Q: What does DFT-PBEsol give for cubic Pd (Fm-3m)?
A: The N(E) within ~0.2 eV of EF is 2.233 states/eV per atom, the mean Fermi velocity ⟨vF⟩ is 2.965 10⁵ m/s, the shear modulus (VRH average) is 52.71 GPa, the E_VRH is 145.7 GPa, the C11 is 245.2 GPa and the C12 is 185.5 GPa.
Experiment gives it a shear modulus of 50 GPa (fcc, 298 K, annealed), a Young's modulus of 121 GPa (isotropic mean value), a C11 of 224 GPa (fcc) and a C12 of 173 GPa (single crystal, 298 K).

Q: What does revPBE give for tetragonal Co2TaTi (P4/mmm)?
A: The N(E) within ~0.2 eV of EF is 0.855 states/eV per atom and the mean Fermi velocity ⟨vF⟩ is 2.706 10⁵ m/s.

Task: estimate the PBE+D3(BJ) result for trigonal ReWSSe3 (P3m1).
Answer: N(E) within ~0.2 eV of EF 0.463 states/eV per atom

Q: What does DFT-PBEsol give for a 2D sheet of NbWTe4 (+1% in-plane biaxial strain)?
A: The N(E) within ~0.2 eV of EF is 0.677 states/eV per atom, the strain energy Es is 1.968 meV atom⁻¹ and the average in-plane stress (tensile positive) is 0.937 N/m.

Q: What does DFT-PBEsol give for cubic AlNi2W (Fm-3m) (at 4 GPa)?
A: The N(E) within ~0.2 eV of EF is 0.637 states/eV per atom.

Task: estimate the r2SCAN+rVV10 result for monoclinic SbAs7 (Pm) (remark: doubtful).
Answer: N(E) within ~0.2 eV of EF 0.082 states/eV per atom

Q: What does DFT-r2SCAN give for WC-type MoP?
A: The N(E) within ~0.2 eV of EF is 0.372 states/eV per atom and the mean Fermi velocity ⟨vF⟩ is 6.418 10⁵ m/s.

Q: What does r2SCAN+rVV10 give for hexagonal WPH (P-6m2)?
A: The N(E) within ~0.2 eV of EF is 0.254 states/eV per atom.

Task: estimate the rev-vdW-DF2 result for hexagonal WPCl (P-6m2).
Answer: N(E) within ~0.2 eV of EF 0.670 states/eV per atom

Q: What does DFT (LDA) give for tetragonal TiTaN2 (P4/mmm) ((001) in-plane biaxial strain of +2.4%, no out-of-plane cell relaxation)?
A: The N(E) within ~0.2 eV of EF is 0.440 states/eV per atom, the mean Fermi velocity ⟨vF⟩ is 8.382 10⁵ m/s, the strain energy Es is 29.14 meV atom⁻¹ and the average in-plane normal stress (+ tensile, − compressive) is 18.74 GPa.

Task: estimate the DFT (LDA) result for trigonal InAsAl2P4 (P3m1) (remark: doubtful).
Answer: N(E) within ~0.2 eV of EF 0.162 states/eV per atom

Q: What does MS2 give for Cd2LiGe (F-43m)?
A: The N(E) within ~0.2 eV of EF is 0.401 states/eV per atom and the mean Fermi velocity ⟨vF⟩ is 9.270 10⁵ m/s.

Task: estimate the DFT-PBE result for PtNi3Si4 (Pm) (at 7.5 GPa).
Answer: N(E) within ~0.2 eV of EF 0.280 states/eV per atom

Q: What does DFT (LDA) give for hexagonal CoRhMn2Ge2 (P-6m2)?
A: The N(E) within ~0.2 eV of EF is 0.752 states/eV per atom, the degree of spin polarisation around EF is -7.66 % and the maximum site-projected spin moment is 2.472 μ_B.

Task: estimate the DFT-r2SCAN result for trigonal V2C (P-3m1).
Answer: N(E) within ~0.2 eV of EF 0.399 states/eV per atom and mean Fermi velocity ⟨vF⟩ 2.172 10⁵ m/s

Q: What does DFT-PBEsol give for CaCu5-type Co5Y (+2.25% (0001) biaxial strain)?
A: The N(E) within ~0.2 eV of EF is 1.554 states/eV per atom, the degree of spin polarisation around EF is -80.92 %, the maximum site-projected spin moment is 1.609 μ_B, the strain energy Es is 9.814 meV atom⁻¹ and the average in-plane normal stress (+ tensile, − compressive) is 4.931 GPa.
In the lab, unstrained Co5Y (CaCu5 type, P6/mmm) shows an ordered moment of 1.74 μB (for Co, neutron diffraction).

Task: estimate the PW91 result for tetragonal HgInNaK (P4/nmm).
Answer: N(E) within ~0.2 eV of EF 0.585 states/eV per atom

Task: estimate the vdW-DF2 result for trigonal WHfC (P3m1).
Answer: N(E) within ~0.2 eV of EF 0.342 states/eV per atom, mean Fermi velocity ⟨vF⟩ 2.156 10⁵ m/s, shear modulus (VRH average) 108.0 GPa, E_VRH 277.7 GPa, C11 374.2 GPa and C12 137.9 GPa

Q: What does DFT (LDA) give for RuPtPdNi (Pmmm) (+3% shear strain between [001] and [010])?
A: The N(E) within ~0.2 eV of EF is 1.456 states/eV per atom, the strain energy Es is 5.574 meV atom⁻¹ and the shearing stress (τ) is 4.560 GPa.

Task: estimate the revPBE result for 3C-Ag (remark: doubtful).
Answer: N(E) within ~0.2 eV of EF 0.266 states/eV per atom

Task: estimate the DFT-PBEsol result for Sr2FeCuO6 (Fm-3m).
Answer: N(E) within ~0.2 eV of EF 0.428 states/eV per atom, degree of spin polarisation around EF -36.46 % and maximum site-projected spin moment 2.307 μ_B

Task: estimate the DFT-PBE result for sudburyite (PdSb) (P63/mmc) (+3% biaxial strain in the (10-10) plane).
Answer: N(E) within ~0.2 eV of EF 0.466 states/eV per atom and average in-plane normal stress (+ tensile, − compressive) 3.088 GPa

Task: estimate the LDA (VWN) result for orthorhombic Cu3Ni2Co (Pmmm) (under uniaxial strain of -1% in the [010] direction).
Answer: N(E) within ~0.2 eV of EF 0.853 states/eV per atom, degree of spin polarisation around EF -55.53 % and maximum site-projected spin moment 1.708 μ_B

Task: estimate the DFT-r2SCAN result for hexagonal MgLi (P-6m2).
Answer: N(E) within ~0.2 eV of EF 0.446 states/eV per atom and mean Fermi velocity ⟨vF⟩ 8.751 10⁵ m/s

Task: estimate the DFT (LDA) result for monoclinic Ni3RuGe2Si2 (Pm).
Answer: N(E) within ~0.2 eV of EF 0.255 states/eV per atom

Q: What does PW91 give for tetragonal RuSrO3 (I4/mcm)?
A: The N(E) within ~0.2 eV of EF is 0.415 states/eV per atom, the degree of spin polarisation around EF is -39.89 % and the maximum site-projected spin moment is 1.300 μ_B.
In the lab, RuSrO3 (Pnma) shows an ordered moment of 1.4 μB (for Ru, neutron powder diffraction).

Task: estimate the DFT-r2SCAN result for LaPd2Ga3 (P6/mmm) (-1.2% biaxial strain in the (10-10) plane).
Answer: N(E) within ~0.2 eV of EF 0.388 states/eV per atom, strain energy Es 3.717 meV atom⁻¹ and average in-plane normal stress (+ tensile, − compressive) -2.663 GPa

Q: What does DFT-r2SCAN give for Ca3Pb (Pm-3m) (-1.6% uniaxial strain along [001]) (remark: doubtful)?
A: The N(E) within ~0.2 eV of EF is 0.139 states/eV per atom.

Task: estimate the vdW-DF-cx result for D022 Al3Ti (I4/mmm).
Answer: N(E) within ~0.2 eV of EF 0.444 states/eV per atom and mean Fermi velocity ⟨vF⟩ 4.559 10⁵ m/s

Q: What does DFT-r2SCAN give for AlWCN (P3m1)?
A: The N(E) within ~0.2 eV of EF is 0.231 states/eV per atom and the mean Fermi velocity ⟨vF⟩ is 4.118 10⁵ m/s.

Task: estimate the SCAN result for AgLiO (P63/mmc) (remark: doubtful).
Answer: N(E) within ~0.2 eV of EF 0.104 states/eV per atom

Task: estimate the revTPSS result for orthorhombic SnIn3Au4 (Pmm2) ((010) in-plane biaxial strain of +3%, no out-of-plane cell relaxation) (remark: doubtful: the k-mesh, or the interpolation on it, may be too coarse).
Answer: N(E) within ~0.2 eV of EF 0.330 states/eV per atom